Simulation summary

In the lab, unstrained Si (Ia-3) shows a volume of 18.26 Å³/atom (diffraction).
Task: estimate the GAM result for Si (space group Ia-3) (-1% biaxial strain in the (001) plane).
Answer: volume 17.6 Å³/atom

Task: estimate the r²SCAN result for LaRh$_{2}$SiAs (space group I4mm).
Answer: volume 18.0 Å³/atom

Q: What does r2SCAN+D4+SOC give for InCu$_{2}$PSe$_{4}$ (space group I$\bar{4}$2m)?
A: The volume is 23.6 Å³/atom.

When unstrained TiO2 (I41/amd) is measured, the volume is 11.37 Å³/atom (298 K, diffraction).
Q: What does Buckingham (force field) give for anatase (TiO$_{2}$) (uniaxial strain ε = +1.6% along [001])?
A: The volume is 11.4 Å³/atom.

Task: estimate the PET-MAD-S 1.6 (machine-learned potential) result for Ti$_{4}$Ru intermetallic (space group I4/m).
Answer: volume 16.3 Å³/atom

Task: estimate the PBEsol result for GaAlNP (space group P3m1) (uniaxial strain ε = +4.5% along [0001]).
Answer: volume 15.8 Å³/atom

Task: estimate the r²SCAN result for calcium cobalt silicide (CaCo$_{2}$Si$_{2}$) (space group I4/mmm) (uniaxial strain ε = +3% along [110]).
Answer: volume 15.0 Å³/atom

Task: estimate the PBEsol result for Lu$_{4}$O$_{4}$HF$_{3}$ (space group Pm).
Answer: volume 12.1 Å³/atom

Q: What does r²SCAN give for Al$_{2}$GeS (space group I$\bar{4}$2d)?
A: The volume is 21.9 Å³/atom.

Q: What does HSE06 give for Pt$_{7}$Pd intermetallic (space group Fm$\bar{3}$m)?
A: The volume is 15.1 Å³/atom.

Q: What does PET-OMat-S (machine-learned potential) give for barium copper bismuth telluride (BaCuBiTe$_{3}$) (space group P2$_{1}$/m)?
A: The volume is 34.6 Å³/atom.

Q: What does rSCAN give for cesium silver iodide (Cs$_{4}$AgI$_{3}$) (space group Cmmm) (pressurized to 8 GPa)?
A: The volume is 38.3 Å³/atom.

Task: estimate the r²SCAN result for HfZrMoAu intermetallic (space group P4mm).
Answer: volume 19.0 Å³/atom

Q: What does PBEsol give for SrMgPt2Al (space group I-4m2)?
A: The volume is 20.2 Å³/atom.

Q: What does GAM give for cobalt aluminum indium germanide (Co$_{4}$AlIn$_{2}$Ge) (space group Pmmm) (biaxial ε$_{∥}$ = +3%, (001) plane)?
A: The volume is 14.3 Å³/atom.

Task: estimate the MACE-MPA-0 (machine-learned potential) result for cubic MgO$_{2}$ (biaxial ε$_{∥}$ = -1.5%, (001) plane).
Answer: volume 9.7 Å³/atom